First-principles data

## RbCaSb, (100) film, about 11 Å thick
vdW-DF3-opt2 results
calculated direct band gap: 1.050 eV

## Al1 Ba1 H1 Sn1, (11-20) surface slab, about 11 Å thick (on the ordered crystal's own axes), with Cl for the outermost H
HSE06 results
calculated direct band gap: 0.967 eV

## monoclinic Ag1 Ba1 Bi1 S3(001) slab (space group P2_1/m, no. 11), 8.8 Å film
r²SCAN+D3(BJ)-ATM results
calculated direct band gap: 2.160 eV

## monoclinic Cs1 I3 Zn1(110) slab (space group C2/m, no. 12), 8.2 Å film
HSEsol results
calculated direct band gap: 4.462 eV

## Cs2RbAsF6 (space group Fm-3m), (110) surface, 10.0 Å film
HISS+SOC results
calculated direct band gap: 5.229 eV

## monoclinic Hf3 S2 Se2 Te2 (space group C2, no. 5), nanosheet, 2 layers
HSE06+D3 results
calculated direct band gap: 1.636 eV

## La2OSe2 (space group Cmc21)
HSE06 results
calculated direct band gap: 3.003 eV

## orthorhombic Cs3 F1 H2(001) slab (space group Immm, no. 71), 6.5 Å film
SCAN+rVV10 results
calculated direct band gap: 2.787 eV

## rhombohedral Hf1 Se2 (space group R-3m, no. 166)
HSE12 results
calculated direct band gap: 2.493 eV
experiment: Hf1 Se2 (1T, P-3m1): smallest direct gap 2.02 eV (reflectivity)

## Ba2SrS3 (space group Immm)
PBEsol results
calculated direct band gap: 2.199 eV

## tetragonal Ga2 P1 Sb1(110) slab (space group I-42d, no. 122), 16.3 Å film
HSE06 results
calculated direct band gap: 1.745 eV

## rhombohedral Lu1 O3 Y1(10-11) slab (space group R-3, no. 148), 9.3 Å film
HSEsol results
calculated direct band gap: 4.357 eV